{"formula": "GaSiO3", "sg": "P-31m", "xc": "PET-OMat-S (machine-learned potential)", "lowest optical-branch frequency at the BZ center (negative for an imaginary mode) [1/cm]": 177.2, "lattice thermal conductivity at 300 K, averaged over x, y and z [W/m·K]": 35.58, "κ_ph(300 K) perpendicular to the c axis [W/m·K]": 41.02, "lattice thermal conductivity κ_L along c at 300 K [W/m·K]": 24.71, "mean phonon thermal conductivity κ_ph at 300 K, excluding phonon-isotope scattering [W/m·K]": 36.05}
{"formula": "TiNb3C3", "sg": "R3m", "xc": "HSE", "N(E) within ~0.2 eV of E_F [states/eV per atom]": 0.468}
{"formula": "CClN", "sg": "Pmmn", "observed": "highest zone-centre phonon 2210 cm⁻¹ (polycrystal, 78 K, Raman)", "xc": "rVV10", "remark": "without LO-TO splitting", "highest-frequency Γ mode without LO–TO splitting [1/cm]": 2215}
{"formula": "CaZn3Se4", "sg": "Pm", "xc": "GGA-PBEsol", "remark": "without LO-TO splitting", "highest-frequency Γ mode without LO–TO splitting [1/cm]": 257}
{"formula": "Ta2MoN3", "sg": "P-62c", "xc": "PET-OMat-S (machine-learned potential)", "remark": "without LO-TO splitting", "highest-frequency Γ mode without LO–TO splitting [1/cm]": 670}
{"formula": "MgHgS2", "sg": "P3m1", "case": "under uniaxial strain of +0.75% in the [1-100] direction", "xc": "PET-OMAD-S (machine-learned potential)", "elastic strain energy [meV per atom]": 0.191, "σ_uniaxial (tensile > 0) [GPa]": 0.334}
{"formula": "Nb", "sg": "Fddd", "case": "+1.5% biaxial strain in the (010) plane, other dimensions held", "xc": "DFT-LDA", "N(E) within ~0.2 eV of E_F [states/eV per atom]": 1.112, "mean carrier speed at the Fermi energy [10⁵ m/s]": 5.601, "elastic strain energy [meV per atom]": 7.735, "average in-plane stress (tensile positive) [GPa]": 5.597}
{"formula": "TiIrRuCu", "sg": "Pmmm", "xc": "r2SCAN+D3(BJ)", "mean atomic volume [Å3/atom]": 13}
{"formula": "CdY3N", "sg": "Pmmm", "xc": "r2SCAN+SOC", "calculated bandgap energy [eV]": 0.0}
{"formula": "Zr2VWCo2Si4", "sg": "C222", "xc": "GGA-PBEsol", "bulk modulus B_0 [GPa]": 182}
{"formula": "ZnGeN2", "sg": "R-3m", "xc": "SevenNet-l3i5 (machine-learned potential)", "bulk modulus B_0 [GPa]": 207}
{"formula": "Cs2OsO2F4", "sg": "C2/m", "xc": "r2SCAN+D3(BJ)-ATM", "static k value": 7}
{"formula": "strontium hafnate", "sg": "Cmcm", "case": "(001) biaxial strain, ε = +2%", "observed": "unstrained SrHfO3 (orthorhombic perovskite, Pnma): static permittivity 26.2 (300 K, parallel-plate capacitance)", "xc": "r²SCAN", "static k value": 43}
{"formula": "ZrNbN2", "sg": "Pmma", "case": "using the TaNbN2 cell parameters", "xc": "GGA-PBEsol", "λ": 0.341, "electron mean free path λ (300 K) [nm]": 7.885}
{"formula": "TlGa4AlSb6", "sg": "P3m1", "xc": "DFT-LDA", "remark": "without LO-TO splitting", "highest-frequency Γ mode without LO–TO splitting [1/cm]": 325}
{"formula": "K2ZrTaO6", "sg": "Fm-3m", "xc": "HSE", "ν_H": 0.259, "longitudinal wave speed c_L in a polycrystal [km/s]": 7.466, "transverse elastic wave velocity in the polycrystal [km/s]": 4.256, "Debye temperature derived from elastic moduli [K]": 590.1}
{"formula": "La4In4SeS", "sg": "C2/m", "xc": "HSE", "ΔH_f [eV per atom]": -1.3}
{"formula": "Ti2PdNiZn2In2", "sg": "P-4m2", "xc": "HSE", "calculated bandgap energy [eV]": 0.0}
{"formula": "ZnNb2B6", "sg": "P6/mmm", "xc": "HSEsol", "calculated bandgap energy [eV]": 0.0}
{"formula": "PbMgCd2TeSSe2", "sg": "P1", "xc": "GGA-PBEsol", "static k value": 13}
{"formula": "Mg2SiO4", "sg": "Cmc21", "case": "at 20 GPa", "observed": "Mg2SiO4 (forsterite) at ambient pressure: refractive index 1.67 (at 589 nm, single value for birefringent crystal)", "xc": "GGA-PBEsol", "lowest optical-branch frequency at the BZ center (negative for an imaginary mode) [1/cm]": 114.0, "one-third of the trace of the high-frequency dielectric tensor": 3.242, "static refractive index n(0) averaged over directions": 1.801}
{"formula": "TlGa3Al2P6", "sg": "P3m1", "xc": "GGA-PBEsol", "electron effective mass m* [m₀]": 0.18}
{"formula": "Cs2Cu2Cl2IBr", "sg": "Amm2", "case": "+4.5% [001] uniaxial strain, lateral dimensions fixed", "xc": "HSE", "calculated bandgap energy [eV]": 3.2}
{"formula": "VTi2SiC4", "sg": "P3m1", "case": "using the WTi2SiC4 cell parameters", "xc": "DFT-LDA", "N(E) within ~0.2 eV of E_F [states/eV per atom]": 0.471}